Simulation summary

Q: What does r²SCAN give for AlGa3GeO8 in Cm?
A: The lattice constant a is 12.06 Å, the lattice constant b is 2.973 Å, the lattice constant c is 9.345 Å, the density is 5.288 g/cm³, the mean distance to the nearest neighbour is 1.845 Å and the β of the conventional cell is 125.1 °.

Task: estimate the r²SCAN result for YScIn$_2$N$_4$ in P2/m (+2.4% equibiaxial strain in (001)).
Answer: lattice constant a 5.783 Å, lattice constant b 3.427 Å, lattice constant c 5.751 Å, density 6.534 g/cm³, mean distance to the nearest neighbour 2.347 Å and shortest distance from N to its first shell of neighbours 2.317 Å

Task: estimate the r²SCAN result for SrAg$_2$GaSn in C2.
Answer: lattice constant a 6.371 Å, lattice constant b 11.61 Å, lattice constant c 4.411 Å, density 6.938 g/cm³, mean distance to the nearest neighbour 2.798 Å and mean distance from Sn to its 8 nearest neighbours 2.986 Å

Q: What does r2SCAN+D3(BJ) give for tetradymite-type Sb$_2$SeTe$_2$ in R$\bar{3}$m?
A: The lattice constant a is 4.196 Å, the lattice constant c is 30.38 Å, the density is 6.214 g/cm³, the mean distance to the nearest neighbour is 2.982 Å, the shortest distance from Sb to its first shell of neighbours is 2.976 Å and the longest distance from Sb to its first shell of neighbours is 3.007 Å.
In the lab, it shows a = 4.178, c = 29.896 Å (rhombohedral tetradymite, 300 K, hexagonal setting, powder XRD).

Task: estimate the r²SCAN result for V$_4$FeW$_3$ in Im$\bar{3}$m.
Answer: lattice constant a 6.040 Å, density 12.22 g/cm³, mean distance to the nearest neighbour 2.615 Å, shortest distance from V to its first shell of neighbours 2.615 Å and longest distance from V to its first shell of neighbours 2.615 Å

Q: What does r2SCAN+D3(BJ) give for In$_2$BiSbS$_2$ in Cm (-3% axial strain in the [010] direction)?
A: The lattice constant a is 12.27 Å, the lattice constant b is 3.916 Å, the lattice constant c is 7.923 Å, the density is 5.867 g/cm³, the mean distance to the nearest neighbour is 2.634 Å and the shortest distance from In to its first shell of neighbours is 2.542 Å.

Q: What does r²SCAN give for Zr$_4$GaSi in I422?
A: The lattice constant a is 6.663 Å, the lattice constant c is 5.375 Å, the density is 6.441 g/cm³ and the mean distance to the nearest neighbour is 2.799 Å.

Task: estimate the r²SCAN result for NaLi$_2$BrI$_2$ in I4/mmm.
Answer: lattice constant a 4.219 Å, lattice constant c 18.28 Å, density 3.782 g/cm³, mean distance to the nearest neighbour 2.913 Å, shortest distance from I to its first shell of neighbours 2.994 Å and longest distance from I to its first shell of neighbours 3.223 Å